Simulation summary

* SnONH (Pnma, #62): HSE06+D3 volume 10.1 Å³ per atom
* Ti₂GdRbO₆ (Cmc2₁, #36): r2SCAN meta-GGA volume 12.4 Å³ per atom
* Ti2Nb3W5Si8N22 (P-6m2): r2SCAN meta-GGA volume 10.4 Å³ per atom
* CoFe₃Pa₂ (R3̄m, #166): r2SCAN meta-GGA volume 15.2 Å³ per atom
* Ti2TaVC4 (R-3m), no spin: r2SCAN meta-GGA volume 10.1 Å³ per atom
* NF₃ (R3c, #161): r²SCAN+rVV10 volume 13.7 Å³ per atom
* half-Heusler MgAuSn (F-43m): r²SCAN+rVV10 volume 22.0 Å³ per atom [measured: volume = 21.95 Å³/atom (diffraction)]
* Ta3AsSe2 (P-62m): DFT (PBEsol) volume 17.1 Å³ per atom
* TiScN₂ (P4/mmm, #123): r2SCAN meta-GGA volume 10.4 Å³ per atom
* NiCa₂LiN₂ (Pmmm, #47): r2SCAN meta-GGA volume 14.8 Å³ per atom
* Ni₄O₅ (I4/m, #87): r2SCAN meta-GGA volume 9.5 Å³ per atom
* YSi3O (P-3m1): r2SCAN meta-GGA volume 18.4 Å³ per atom
* Cu₃CaO₄ (Pm3̄n, #223): r²SCAN+U volume 10.7 Å³ per atom
* MoO₂Cl₂ (R32, #155): r2SCAN meta-GGA volume 25.2 Å³ per atom
* ScOBr (Pnma, #62): r²SCAN+rVV10 volume 21.4 Å³ per atom [measured: ScOBr (Pmmn): volume = 20.36 Å³/atom (293 K, diffraction)]
* BaPbV2O7 (Cc): r²SCAN+rVV10 volume 15.0 Å³ per atom
* HfBe₄N₄ (I4/m, #87): r2SCAN meta-GGA volume 7.8 Å³ per atom
* Ti₂ScNaO₆ (R3̄, #148): PBE0 volume 13.3 Å³ per atom
* Be₄PtCo₃ (P4/mmm, #123): r2SCAN meta-GGA volume 9.3 Å³ per atom
* ordered MgSe₀.₂S₀.₈ (R3m, #160): HSE06 hybrid DFT volume 23.4 Å³ per atom
* Ta₃Te₄ (P6₃/m, #176): r²SCAN+rVV10 volume 25.8 Å³ per atom
* Al₃ZnGeN₅ (P2₁, #4): r2SCAN meta-GGA volume 10.8 Å³ per atom
* Te₅Se (C2/c, #15): r2SCAN meta-GGA volume 38.0 Å³ per atom
* AgSrAs (P6₃/mmc, #194): rev-vdW-DF2 volume 24.7 Å³ per atom [measured: volume = 24.55 Å³/atom (diffraction)]